A15 Mo3Ga in Pm-3n | DFT-r2SCAN | ΔHf: -0.19 eV per atom; vs experimental value: formation enthalpy -66.4 kJ/mol (powder, high-temperature direct synthesis calorimetry)
pyroxene-type BiGaO3 | DFT-HSE06 | computed Eg (direct): 3.15 eV | bandgap calculated with spin–orbit coupling (SOC): 2.89 eV
AsIn3Se6 in Pm, monoclinic | r2SCAN+rVV10 | average volume per atom: 25.1 Å3/atom
O5SbTa in C2/c, monoclinic | DFT-r2SCAN | average volume per atom: 12.2 Å3/atom
Mn3O6W in R3, rhombohedral, neutral O monovacancy, μ_O at the O-rich limit | r2SCAN+U | energy of formation: 5.29 eV
MgN5Ti4 in Immm, orthorhombic | r2SCAN+rVV10 | shear modulus G: 205 GPa | modulus of elasticity: 492 GPa
CoPdV6 in Pm-3, cubic | DFT-r2SCAN | shear modulus G: 101 GPa | modulus of elasticity: 261 GPa
Fe3MnZr2 in P63/mmc, hexagonal, neutral Fe monovacancy | DFT-r2SCAN | total magnetic moment change ΔM upon vacancy formation: -0.91 μ_B